{"compound": "tetragonal Cd2SeTe", "space_group": "P-4m2", "method": "PBEsol", "ρ_calc [g/cm^3]": 5.798, "mean nearest-neighbor separation [angstrom]": 2.688, "lattice parameter along the a axis [angstrom]": 4.443, "unit-cell parameter c [angstrom]": 6.261, "⟨d_NN⟩ (Cd site, 4-fold coordination) [angstrom]": 2.719}
{"compound": "rhombohedral Al2TeSe", "space_group": "R3m", "method": "PBE+D3(BJ)", "ρ_calc [g/cm^3]": 3.940, "mean nearest-neighbor separation [angstrom]": 2.549, "lattice parameter along the a axis [angstrom]": 3.903, "unit-cell parameter c [angstrom]": 24.97, "⟨d_NN⟩ (Al site, 4-fold coordination) [angstrom]": 2.565}
{"compound": "rock salt LiCl", "space_group": "Fm-3m", "system": "+0.8% [001] uniaxial strain", "method": "PBEsol", "ρ_calc [g/cm^3]": 2.163, "mean nearest-neighbor separation [angstrom]": 2.526, "minimum first-shell coordination distance d_min of Cl [angstrom]": 2.526, "distance from Cl to its farthest first-shell neighbor [angstrom]": 2.551, "mean transverse strain ε_trans [%]": -0.193, "measured": "unstrained LiCl (rock-salt, Fm-3m): density 2.07 g/cm³"}
{"compound": "trigonal Zr4S2Se3Te3", "space_group": "P3m1", "method": "PBE+D3(BJ)", "ρ_calc [g/cm^3]": 5.742, "mean nearest-neighbor separation [angstrom]": 2.703, "lattice parameter along the a axis [angstrom]": 3.711, "unit-cell parameter c [angstrom]": 25.42, "⟨d_NN⟩ (Zr site, 6-fold coordination) [angstrom]": 2.746}
{"compound": "alpha-ScHO2", "space_group": "Pnma", "method": "r²SCAN+D3(BJ)", "ρ_calc [g/cm^3]": 3.305, "mean nearest-neighbor separation [angstrom]": 1.442, "lattice parameter along the a axis [angstrom]": 10.29, "cell length b [angstrom]": 3.211, "unit-cell parameter c [angstrom]": 4.743, "smallest separation between any scandium atom and another atom [angstrom]": 2.052, "measured": "ScHO2 (orthorhombic, Cmcm): density 3.02 g/cm³"}
{"compound": "tetragonal Pt3IrSi4", "space_group": "I4mm", "method": "PBE", "ρ_calc [g/cm^3]": 12.68, "mean nearest-neighbor separation [angstrom]": 2.432, "lattice parameter along the a axis [angstrom]": 4.814, "unit-cell parameter c [angstrom]": 10.06, "⟨d_NN⟩ (Ir site, 6-fold coordination) [angstrom]": 2.509}
{"compound": "ZnSn3O4", "space_group": "Pmm2", "method": "r²SCAN+D3(BJ)", "ρ_calc [g/cm^3]": 5.919, "mean nearest-neighbor separation [angstrom]": 2.096, "lattice parameter along the a axis [angstrom]": 3.781, "cell length b [angstrom]": 7.613, "unit-cell parameter c [angstrom]": 4.731, "⟨d_NN⟩ (Zn site, 4-fold coordination) [angstrom]": 1.998}
{"compound": "rhombohedral GaBiSe2Te", "space_group": "R3m", "method": "PBE+D3(BJ)", "ρ_calc [g/cm^3]": 7.056, "mean nearest-neighbor separation [angstrom]": 2.797, "lattice parameter along the a axis [angstrom]": 4.043, "unit-cell parameter c [angstrom]": 28.14, "⟨d_NN⟩ (Bi site, 6-fold coordination) [angstrom]": 2.947}
{"compound": "tetragonal VTaO4", "space_group": "I41md", "method": "PBEsol", "ρ_calc [g/cm^3]": 7.534, "mean nearest-neighbor separation [angstrom]": 1.970, "lattice parameter along the a axis [angstrom]": 6.627, "unit-cell parameter c [angstrom]": 5.941, "⟨d_NN⟩ (V site, 6-fold coordination) [angstrom]": 1.989}
{"compound": "maldonite (BiAu2)", "method": "PBE", "ρ_calc [g/cm^3]": 15.21, "mean nearest-neighbor separation [angstrom]": 3.019, "lattice parameter along the a axis [angstrom]": 8.075, "⟨d_NN⟩ (Bi site, 16-fold coordination) [angstrom]": 3.385, "measured": "density 15.5 g/cm³ (maldonite, natural mineral), a = 7.958 Å"}
{"compound": "bcc Co", "method": "PBEsol", "ρ_calc [g/cm^3]": 9.288, "mean nearest-neighbor separation [angstrom]": 2.392, "lattice parameter along the a axis [angstrom]": 2.762, "⟨d_NN⟩ (Co site, 8-fold coordination) [angstrom]": 2.392, "measured": "a = 2.827 Å (bcc); Co (hexagonal, P63/mmc): density 8.9 g/cm³ (298 K)"}
{"compound": "monoclinic TiHfO4", "space_group": "P21/m", "method": "PBE", "ρ_calc [g/cm^3]": 7.327, "mean nearest-neighbor separation [angstrom]": 1.985, "lattice parameter along the a axis [angstrom]": 5.330, "cell length b [angstrom]": 3.415, "unit-cell parameter c [angstrom]": 7.442, "conventional unit cell angle β [deg]": 103.7, "measured": "TiHfO4 (Pbcn): density 7.21 g/cm³"}
{"compound": "K2PbO2", "space_group": "Immm", "method": "PBEsol", "ρ_calc [g/cm^3]": 4.701, "mean nearest-neighbor separation [angstrom]": 2.523, "lattice parameter along the a axis [angstrom]": 3.591, "cell length b [angstrom]": 5.295, "unit-cell parameter c [angstrom]": 11.79, "⟨d_NN⟩ (Pb site, 4-fold coordination) [angstrom]": 2.441}
{"compound": "monoclinic NbZrGe2Si2", "space_group": "C2", "method": "PBEsol", "ρ_calc [g/cm^3]": 6.698, "mean nearest-neighbor separation [angstrom]": 2.629, "lattice parameter along the a axis [angstrom]": 5.012, "cell length b [angstrom]": 8.598, "unit-cell parameter c [angstrom]": 5.094, "conventional unit cell angle β [deg]": 119.4}
{"compound": "cubic YGe2TaO6", "space_group": "Fm-3m", "method": "PBEsol", "ρ_calc [g/cm^3]": 6.087, "mean nearest-neighbor separation [angstrom]": 2.170, "lattice parameter along the a axis [angstrom]": 8.231, "⟨d_NN⟩ (Y site, 6-fold coordination) [angstrom]": 2.156}
{"compound": "orthorhombic CoK2Se2", "space_group": "Ibam", "system": "AFM stacking of FM (001) layers", "method": "PBEsol", "ρ_calc [g/cm^3]": 3.568, "mean nearest-neighbor separation [angstrom]": 2.746}
{"compound": "trigonal Sc2C", "space_group": "P-3m1", "method": "PBE", "ρ_calc [g/cm^3]": 3.132, "mean nearest-neighbor separation [angstrom]": 2.277, "lattice parameter along the a axis [angstrom]": 3.320, "unit-cell parameter c [angstrom]": 5.661, "⟨d_NN⟩ (Sc site, 3-fold coordination) [angstrom]": 2.277}
{"compound": "cubic Ga4ZnMgO8", "space_group": "F-43m", "system": "+1.2% (110) biaxial strain", "method": "PBE", "ρ_calc [g/cm^3]": 5.363, "mean nearest-neighbor separation [angstrom]": 2.014, "minimum first-shell coordination distance d_min of Mg [angstrom]": 2.000, "distance from Mg to its farthest first-shell neighbor [angstrom]": 2.014, "(110) out-of-plane strain [%]": -0.832}
{"compound": "rhombohedral Hg2SSe", "space_group": "R3m", "method": "PBEsol", "ρ_calc [g/cm^3]": 7.808, "mean nearest-neighbor separation [angstrom]": 2.575, "lattice parameter along the a axis [angstrom]": 4.251, "unit-cell parameter c [angstrom]": 20.88, "⟨d_NN⟩ (Hg site, 4-fold coordination) [angstrom]": 2.607}
{"compound": "Al2CuO4 spinel", "method": "PBEsol", "ρ_calc [g/cm^3]": 4.564, "mean nearest-neighbor separation [angstrom]": 1.918, "lattice parameter along the a axis [angstrom]": 8.084, "⟨d_NN⟩ (Al site, 6-fold coordination) [angstrom]": 1.913, "measured": "density 4.55 g/cm³ (spinel, X-ray density), a = 8.09 Å (H1_1 (spinel type), diffraction)"}
{"compound": "TaSbO5", "space_group": "P1", "system": "P1 order with 33% unlike pairs", "method": "PBEsol", "ρ_calc [g/cm^3]": 6.578, "mean nearest-neighbor separation [angstrom]": 1.935, "lattice parameter along the a axis [angstrom]": 5.462, "cell length b [angstrom]": 6.768, "unit-cell parameter c [angstrom]": 8.590}
{"compound": "hexagonal MoWSe4", "space_group": "P-6m2", "method": "rVV10", "ρ_calc [g/cm^3]": 7.719, "mean nearest-neighbor separation [angstrom]": 2.571, "lattice parameter along the a axis [angstrom]": 3.354, "unit-cell parameter c [angstrom]": 13.15, "⟨d_NN⟩ (Se site, 3-fold coordination) [angstrom]": 2.571}
{"compound": "hexagonal SbB2N3", "space_group": "P63/mcm", "method": "rev-vdW-DF2", "ρ_calc [g/cm^3]": 4.744, "mean nearest-neighbor separation [angstrom]": 1.573, "lattice parameter along the a axis [angstrom]": 4.927, "unit-cell parameter c [angstrom]": 6.173, "⟨d_NN⟩ (Sb site, 3-fold coordination) [angstrom]": 2.111}
{"compound": "trigonal ScY3O6", "space_group": "P3m1", "method": "PBEsol", "ρ_calc [g/cm^3]": 5.346, "mean nearest-neighbor separation [angstrom]": 2.205, "lattice parameter along the a axis [angstrom]": 3.581, "unit-cell parameter c [angstrom]": 11.40, "first-shell ⟨d⟩ at the Y site [angstrom]": 2.299}
{"compound": "cubic Co5Mn3", "space_group": "Im-3m", "method": "PBEsol", "ρ_calc [g/cm^3]": 8.629, "mean nearest-neighbor separation [angstrom]": 2.431, "lattice parameter along the a axis [angstrom]": 5.613, "⟨d_NN⟩ (Co site, 8-fold coordination) [angstrom]": 2.431}
{"compound": "cubic In", "space_group": "Pm-3m", "method": "PBE", "remark": "doubtful", "ρ_calc [g/cm^3]": 6.595, "mean nearest-neighbor separation [angstrom]": 3.069, "⟨d_NN⟩ (In site, 6-fold coordination) [angstrom]": 3.069, "measured": "In (tetragonal, I4/mmm): density 7.29 g/cm³ (calculated from X-ray cell)"}
{"compound": "monoclinic ScCuCl2Br2", "space_group": "Cm", "method": "PBE+D3(BJ)", "ρ_calc [g/cm^3]": 3.821, "mean nearest-neighbor separation [angstrom]": 2.502, "lattice parameter along the a axis [angstrom]": 12.37, "cell length b [angstrom]": 3.693, "unit-cell parameter c [angstrom]": 6.495, "conventional unit cell angle β [deg]": 96.36}
{"compound": "Cu2SbBi", "space_group": "P-6m2", "method": "PBE", "ρ_calc [g/cm^3]": 9.092, "mean nearest-neighbor separation [angstrom]": 2.659, "lattice parameter along the a axis [angstrom]": 4.320, "unit-cell parameter c [angstrom]": 5.173, "⟨d_NN⟩ (Cu site, 8-fold coordination) [angstrom]": 2.754}
{"compound": "W3Ta5", "space_group": "Cmm2", "method": "r2SCAN", "ρ_calc [g/cm^3]": 17.59, "mean nearest-neighbor separation [angstrom]": 2.759, "lattice parameter along the a axis [angstrom]": 3.236, "cell length b [angstrom]": 4.645, "unit-cell parameter c [angstrom]": 18.29, "⟨d_NN⟩ (Ta site, 8-fold coordination) [angstrom]": 2.832}
{"compound": "CuAl2-type NiTa2", "space_group": "I4/mcm", "method": "PBE", "ρ_calc [g/cm^3]": 14.79, "mean nearest-neighbor separation [angstrom]": 2.572, "lattice parameter along the a axis [angstrom]": 6.232, "unit-cell parameter c [angstrom]": 4.863, "⟨d_NN⟩ (Ni site, 10-fold coordination) [angstrom]": 2.600, "measured": "a = 6.216, c = 4.872 Å (diffraction)"}
{"compound": "trigonal AlAuSe2", "space_group": "P3m1", "method": "PBE", "ρ_calc [g/cm^3]": 5.950, "mean nearest-neighbor separation [angstrom]": 2.478, "lattice parameter along the a axis [angstrom]": 4.239, "⟨d_NN⟩ (Al site, 4-fold coordination) [angstrom]": 2.559}
{"compound": "rhombohedral TiCdAs2", "space_group": "R3m", "method": "PBEsol", "ρ_calc [g/cm^3]": 5.154, "mean nearest-neighbor separation [angstrom]": 2.460, "lattice parameter along the a axis [angstrom]": 4.284, "unit-cell parameter c [angstrom]": 18.86, "first-shell ⟨d⟩ at the As site [angstrom]": 2.859}